| crystal | space group | case | observed | functional | remark | result |
|---|---|---|---|---|---|---|
| CrPt2Cd | #123 | -2.4% uniaxial strain along [110] | - | hybrid DFT (HSE06) | - | net spin moment 0.00 μB per atom |
| FePtPdCu | #216 | - | - | DFT (LDA) | doubtful: it includes the strain energy of another functional's geometry | formation enthalpy -0.05 eV per atom |
| GeGaBiSe | #156 | - | - | HSE06+D3(BJ) | - | calculated direct band gap 0.658 eV; reciprocal of the direction-averaged inverse hole effective mass 0.195 mₑ |
| Y2Co6Al3B | #187 | on the lattice of Y2Ir6Al3B | - | DFT (PBEsol) | - | DOS within ~0.4 eV of EF 1.137 states/eV per atom; spin polarization near the Fermi level -38.50 %; highest spin magnetic moment among all atomic sites 0.438 Bohr magnetons |
| W2Zr2Se3Te5 | #156 | - | - | rev-vdW-DF2 | - | formation enthalpy -0.54 eV per atom |
| Ni3AuCu2Sn2 | #38 | - | - | BEEF-vdW | doubtful: it includes the strain energy of another functional's geometry | formation enthalpy -0.03 eV per atom |
| zirconium monosulfide | #129 | +1% uniaxial strain along [100] | unstrained ZrS (NaCl type, Fm-3m): band gap 0 eV (a metal, no gap) | HSE12s | - | calculated band gap 0.00 eV |
| CsKMoOF5 | #44 | - | - | DFT (r2SCAN) | - | net spin moment 0.11 μB per atom |
| RuRhCo6 | #25 | - | - | MACE-MPA-0 (machine-learned potential) | - | incompressibility 208 GPa |
| WV2S2Se4 | #156 | +4.5% shear strain between [11-20] and [1-100] | - | DFT (LDA) | - | DOS within ~0.2 eV of EF 0.370 states/eV per atom; spin polarization near the Fermi level -12.25 %; highest spin magnetic moment among all atomic sites 0.807 Bohr magnetons |
| Ru2Co4Ni | #160 | - | - | MACE-MPA-0 (machine-learned potential) | without LO-TO splitting | top zone-centre optical mode 236 cm^-1 |
| Ge8SiC7 | #156 | at 0.5 GPa | - | LAK | - | DOS within ~0.4 eV of EF 0.222 states/eV per atom |
| neon | #225 | - | - | rVV10 | - | Hill-averaged Poisson ratio 0.297 |
| Na2CuF4 | #14 | +2.4% biaxial strain in the (010) plane | unstrained Na2CuF4 (P21/c): volume 12.26 Å³/atom (diffraction) | DFT (PBEsol) | - | average volume per atom 12.6 Å^3/atom |
| FeIn4 | Im-3m | - | - | DFT (PBEsol) | - | average volume per atom 22.5 Å^3/atom |
| Sc3Hf2TaRu6 | #65 | - | - | optB88-vdW | - | DOS within ~0.4 eV of EF 0.357 states/eV per atom |
| GeSnO2Cl2 | P4mm | - | - | DFT (LDA) | - | DOS within ~0.2 eV of EF 0.447 states/eV per atom |
| TiTaO4 | C2/m | - | - | PBEsol+DMFT | - | long-time d-shell moment in the paramagnet (maximum over sites) 0.489 Bohr magnetons; highest instantaneous on-site magnetic moment of the d electrons 1.308 Bohr magnetons; mass enhancement factor 2.059 |
| Nb6MoRu | #69 | - | - | MS-PBEl | - | DOS within ~0.4 eV of EF 0.714 states/eV per atom |
| K2BaPtO4 | #119 | +2% biaxial strain in the (001) plane | - | SCAN | - | DOS within ~0.2 eV of EF 1.418 states/eV per atom; strain energy per atom 6.942 meV per atom; mean in-plane stress σ∥ (positive = tensile) 3.323 GPa |
| Ti4CoNi3Si4 | Pm | -4.5% uniaxial strain along [010] | - | DFT (r2SCAN) | - | distance from titanium to the furthest atom in its first coordination sphere 2.963 Å; average strain perpendicular to the loading direction 1.594 % |
| Hf2CrMoN2 | #38 | - | - | r2SCAN+SOC | - | DOS within ~0.2 eV of EF 0.568 states/eV per atom; highest spin magnetic moment among all atomic sites 2.627 Bohr magnetons; largest single-atom μ_orb (magnitude) 0.015 Bohr magnetons |
| Ba2SrIn2As4 | C2/m | +2.4% biaxial strain in the (001) plane | - | DFT (PBEsol) | - | strain energy per atom 7.271 meV per atom; mean in-plane stress σ∥ (positive = tensile) 1.615 GPa |
| bismuth monosulfide | #164 | +1.2% shear strain between [1-100] and [0001] | - | rev-vdW-DF2 | - | strain energy per atom 0.288 meV per atom; τ_shear 0.275 GPa |
| ordered In0.25Al0.75S | #186 | - | - | PBEsol+D3(BJ) | - | effective mass of electrons 0.53 mₑ |
| HfNb3Co8Ru4 | #221 | - | - | DFT (r2SCAN) | doubtful | formation enthalpy -0.04 eV per atom |
| NbZrN2 | P-6m2 | - | - | MS-PBEl | - | DOS within ~0.2 eV of EF 0.370 states/eV per atom |
| RuCo2Ni | #8 | at 8 GPa | - | DFT (PBEsol) | - | distance from ruthenium to the furthest atom in its first coordination sphere 2.517 Å; volume strain εV -3.081 % |
| In3GaTe2S2 | #22 | at 4.5 GPa | - | MACE-MPA-0 (machine-learned potential) | - | average volume per atom 25.3 Å^3/atom |
| NiSi2P3 | #44 | - | - | PET-MAD-S 1.6 (machine-learned potential) | - | average volume per atom 17.2 Å^3/atom |
| Cu7Cd | #225 | at 5 GPa | - | DFT (PBEsol) | - | DOS within ~0.2 eV of EF 0.306 states/eV per atom |
| Ag3TeSe4 | Cmmm | -1% uniaxial strain along [001] | - | DFT (r2SCAN) | - | distance from tellurium to the furthest atom in its first coordination sphere 2.809 Å |